DFT results

Task: estimate the PBE result for beta′-ZnAg in Pm-3m.
Answer: bulk modulus 92 GPa

Task: estimate the GFN1-xTB (tight binding) result for alpha-Si3N4 in P31c (+0.8% biaxial strain in the (0001) plane).
Answer: V/N 11.5 Å3/atom
When unstrained Si3N4 (P31c) is measured, the volume is 10.49 Å³/atom (diffraction).

Q: What does PBE give for Sc4YAl2N7 in R3m?
A: The ρ is 4.495 g/cm3, the ⟨dNN⟩ is 2.211 Å, the lattice constant a is 3.161 Å, the c lattice constant is 53.88 Å and the average Y-site bond length (6 nearest neighbors) is 2.350 Å.

Q: What does PBEsol give for NbScC2 in R-3m, rhombohedral?
A: The V/N is 11.5 Å3/atom.

Task: estimate the PET-MAD-S 1.6 (machine-learned potential) result for ordered Si0.5Ge0.5 in Cm, monoclinic.
Answer: V/N 21.4 Å3/atom

Q: What does PBEsol give for Cd3HgSe4 in P3m1?
A: The ρ is 6.226 g/cm3, the ⟨dNN⟩ is 2.643 Å, the lattice constant a is 4.318 Å, the c lattice constant is 28.20 Å and the average Se-site bond length (4 nearest neighbors) is 2.644 Å.

Task: estimate the PBE result for SnTiS4 in Cmmm, orthorhombic (remark: doubtful).
Answer: DOS within ~0.2 eV of EF 0.123 states/eV per atom

Task: estimate the PBE result for NiMoZrSi2 in I-4m2, tetragonal.
Answer: ρ 6.505 g/cm3, ⟨dNN⟩ 2.486 Å, lattice constant a 3.813 Å, c lattice constant 10.61 Å and average Mo-site bond length (4 nearest neighbors) 2.418 Å

Task: estimate the r2SCAN result for V3MnSrO10 in P-1, triclinic.
Answer: net spin moment 0.27 Bohr magnetons per atom

Task: estimate the PBE result for Ni4Tb2HoGe4 in Immm, orthorhombic.
Answer: lattice constant a 4.101 Å, lattice parameter b 6.694 Å and c lattice constant 13.54 Å

Task: estimate the PET-OMat-S+D3(BJ) (machine-learned potential) result for monoclinic Na2CO3.
Answer: V/N 11.4 Å3/atom
Experimentally, it has a volume of 11.56 Å³/atom (295 K, diffraction).

Task: estimate the MS2 result for ordered ScIn0.5Ga0.5Se3 in R3, rhombohedral (remark: doubtful: it includes the strain energy of another functional's geometry).
Answer: heat of formation -1.12 eV/atom

Task: estimate the PBEsol result for NbHfPb2O6 in Fm-3m, cubic.
Answer: V/N 13.5 Å3/atom

Q: What does LDA give for RuMo2 in Fm-3m, cubic (remark: doubtful: it includes the strain energy of another functional's geometry)?
A: The heat of formation is 0.83 eV/atom.

Task: estimate the LDA result for Ge2SbAsTe5 in P3m1, trigonal.
Answer: calculated electronic band gap 0.16 eV

Q: What does MACE-MPA-0 (machine-learned potential) give for ordered Ta0.125Nb0.875P in P2/m, monoclinic (remark: without LO-TO splitting)?
A: The highest optical phonon frequency at Γ is 373 cm-1.

Task: estimate the TPSS result for Sn3N4 in I-43d.
Answer: direction-averaged hole mass mh (harmonic mean) 0.836 m0

Task: estimate the PBEsol result for Mo2Hf2CN3 in P-6m2, hexagonal (-1.5% uniaxial strain along [11-20]).
Answer: V/N 10.8 Å3/atom

Task: estimate the PBE result for M'-type TaYO4 (-1.6% biaxial strain in the (001) plane).
Answer: lattice constant a 5.066 Å, lattice parameter b 5.451 Å, c lattice constant 5.392 Å, ρ 7.494 g/cm3, ⟨dNN⟩ 1.986 Å and smallest first-neighbour distance of tantalum 1.879 Å
As measured, TaYO4 (M' monoclinic, P2/c) has a = 5.295, b = 5.46, c = 5.108 Å (300 K, P2/a setting, powder XRD, on the paper's own axes) and a density of 7.55 g/cm³ (lightly doped phosphor).

Q: What does PBE give for Co3RuSi4 in R3, rhombohedral (+5.4% shear strain between [1-100] and [0001])?
A: The net spin moment is 0.10 Bohr magnetons per atom.

Task: estimate the r²SCAN+D3(BJ)-ATM result for ordered ScTa0.5Nb0.5O4 in I-4, tetragonal.
Answer: calculated lowest direct bandgap 4.192 eV

Q: What does r²SCAN+D3(BJ) give for ZrNCl in R-3m?
A: The me* is 0.81 m0.

Q: What does PET-OMAD-S (machine-learned potential) give for CdHgS2 in P3m1 (+0.75% biaxial strain in the (0001) plane)?
A: The frequency of the lowest Γ-point optical mode (negative values denote imaginary frequencies) is 28.28 cm-1.

Q: What does SevenNet-l3i5 (machine-learned potential) give for delafossite ScAgO2 in R-3m?
A: The G_Hill is 32.70 GPa, the VRH-averaged elastic modulus E is 90.16 GPa, the single-crystal elastic constant C11 is 184.9 GPa, the single-crystal elastic constant C12 is 70.13 GPa, the single-crystal elastic constant C13 is 81.56 GPa and the single-crystal elastic constant C33 is 310.8 GPa.

Q: What does SevenNet-l3i5+D3(BJ) (machine-learned potential) give for Ta2ScAlO8 in P2, monoclinic (remark: without LO-TO splitting)?
A: The highest optical phonon frequency at Γ is 821 cm-1.

Task: estimate the PBEsol result for cubic PbCsCl3 in Pm-3m, cubic.
Answer: V/N 35.4 Å3/atom
Experiment gives it a volume of 35.22 Å³/atom (diffraction).

Task: estimate the PBEsol result for ordered Ba0.5Sr0.5Zr0.5Ti0.5O3 in Pmmm, orthorhombic.
Answer: heat of formation -3.30 eV/atom

Task: estimate the PBE+U result for Ti4Ni3CaO12 in Im-3, cubic.
Answer: heat of formation -2.79 eV/atom

Task: estimate the MACE-MPA-0 (machine-learned potential) result for Pt5Er in P6/mmm, hexagonal (-2.4% uniaxial strain along [11-20], other dimensions held).
Answer: E_strained − E_unstrained 9.944 meV atom⁻¹ and uniaxial stress σ (positive in tension) -7.572 GPa

Task: estimate the rev-vdW-DF2 result for ordered MoS0.5Te1.5 in Imm2, orthorhombic (+0.5% biaxial strain in the (010) plane).
Answer: direction-averaged hole mass mh (harmonic mean) 1.533 m0, E_strained − E_unstrained 0.556 meV atom⁻¹ and average in-plane stress (tensile positive) 0.840 GPa

Task: estimate the r2SCAN result for a 2D sheet of ordered InSe0.5S0.5 (remark: doubtful).
Answer: ionization potential 6.48 eV

Q: What does rVV10 give for ReMoTe4 in P-6m2, hexagonal (at 1 GPa)?
A: The DOS within ~0.2 eV of EF is 0.589 states/eV per atom, the spin polarization near the Fermi level is 24.60 % and the maximum local spin moment is 0.423 μB.